First-principles data

RPBE+D3 predicts that β-Si₃N₄ (P6₃/m) (relaxed from P63) (remark: doubtful: it includes the strain energy of another functional's geometry) has an energy per atom referenced to the I4̄3d structure of -79.66 meV atom⁻¹. SevenNet-0 (machine-learned potential) predicts that Ge5Si3 (P3m1) (+1.6% uniaxial strain along [1-100]) has a mean atomic volume of 22.4 A^3/atom. PBEsol predicts that rhombohedral ordered GeS₀.₅Se₀.₅ (R3̄m) has a unit-cell parameter a of 3.855 Å, a c-axis lattice parameter of 18.86 Å, a density ρ of 5.259 g/cm3 and a mean distance to the closest neighbouring atom of 2.706 Å. r²SCAN predicts that zinc-blende AlN (-2% [001] uniaxial strain) has a strain energy per atom of 2.444 meV atom⁻¹ and an axial stress under uniaxial loading (tensile positive) of -3.632 GPa. r²SCAN predicts that orthorhombic Ag₆ZnSn (Pmm2) has a mean atomic volume of 17.7 A^3/atom. PBE gives orthorhombic Lu₂Fe₃Si₅ (Ibam) a density ρ of 7.599 g/cm3, a mean distance to the closest neighbouring atom of 2.412 Å, a unit-cell parameter a of 9.235 Å, a b of 11.70 Å, a c-axis lattice parameter of 5.324 Å and an average distance from the Fe site to its first coordination shell of 2.369 Å. LDA (VWN) gives D023 ZrAl₃ an electronic density of states near the Fermi level (within about 0.2 eV) of 0.273 states/eV per atom. MACE-MPA-0 (machine-learned potential) predicts that tetragonal ordered K₀.₂₅Na₀.₇₅In₀.₅Al₀.₅ (P4̄m2) (+0.5% [110] uniaxial strain) has a mean atomic volume of 25.3 A^3/atom. LDA gives trigonal Ti₃W₃Al₂C₄ (P3̄m1) (remark: doubtful: it includes the strain energy of another functional's geometry) a ΔH_f of -0.54 eV/atom. rev-vdW-DF2 gives monoclinic ordered W₀.₂₅Mo₀.₇₅O₃ (Pm) (biaxial ε_∥ = +3%, (001) plane) a calculated bandgap of 1.78 eV. PBE gives trigonal Cd₆S₃SeTe₂ (P3m1) (biaxial ε_∥ = +3%, (0001) plane) a unit-cell parameter a of 4.519 Å, a c-axis lattice parameter of 21.01 Å, a density ρ of 4.939 g/cm3, a mean distance to the closest neighbouring atom of 2.653 Å, a minimum distance from Cd to its nearest neighbors of 2.572 Å and a longest Cd bond length in the first coordination shell of 2.875 Å. rev-vdW-DF2 predicts that Na4HgP2 (R-3m) has an orientationally averaged effective hole mass (harmonic average) of 0.727 m_0. PBE+D3(BJ) gives alpha-BeCl₂ (remark: doubtful) a mean atomic volume of 22.1 A^3/atom. Experimentally, it has a volume of 22.58 Å³/atom (diffraction). PBE predicts that rhombohedral NaSbS₂ (R3̄m) has an elastic constant C33 of 62.26 GPa, an elastic constant C44 of 25.55 GPa, a Poisson's ratio (Hill) of 0.240, a longitudinal sound velocity v_l (polycrystalline) of 4.642 km s⁻¹, a S-wave velocity of the polycrystalline material of 2.714 km s⁻¹ and a Debye temperature from elastic constants of 312.8 K. PBEsol predicts that orthorhombic NbMnC (Pnc2) (+1.2% [001] uniaxial strain) has a magnetization M of 0.49 μB/atom. rev-vdW-DF2 predicts that trigonal ordered TiS₁.₅Se₀.₅ (P3m1) (remark: doubtful) has an electronic density of states near the Fermi level (within about 0.2 eV) of 0.265 states/eV per atom.